Computed values

- Bi₂O₂S (bismuth oxysulphide) in Pnnm, orthorhombic, pressure: 8 GPa: PBEsol V/N 16 Å³ per atom
- Sn₂SrCs₂Se₄ in C2/m, monoclinic: HSE06 V/N 36 Å³ per atom
- Sn₄CuIr in P4/mmm, tetragonal: PBEsol V/N 21 Å³ per atom
- ZnCuTiGe in Pmmm, orthorhombic: HSE06 V/N 14 Å³ per atom
- SnZn₂SrSi in I4mm, tetragonal: r²SCAN V/N 22 Å³ per atom
- Ca2AuB in R3m: SevenNet-l3i5 (machine-learned potential) V/N 26 Å³ per atom
- Pt₂WMo₅ in C2/m, monoclinic: HSEsol V/N 15 Å³ per atom
- Na₂FrAsS₄ in I4̄2m, tetragonal: LDA V/N 27 Å³ per atom
- LiO (dilithium peroxide) in P4₂/mnm, tetragonal, pressure: 10 GPa: HSE06 V/N 8 Å³ per atom [observed: LiO (P63/mmc) at ambient pressure: volume = 8.37 Å³/atom (diffraction)]
- Sn₃NO₄F₃ in R3, rhombohedral, pressure: 2.5 GPa: HISS V/N 16 Å³ per atom
- Sc2InAlN4 in P4mm, +0.75% biaxial strain in the (001) plane: PET-OMat-S (machine-learned potential) V/N 11 Å³ per atom
- BiLi₂Na in Immm, orthorhombic: WC V/N 21 Å³ per atom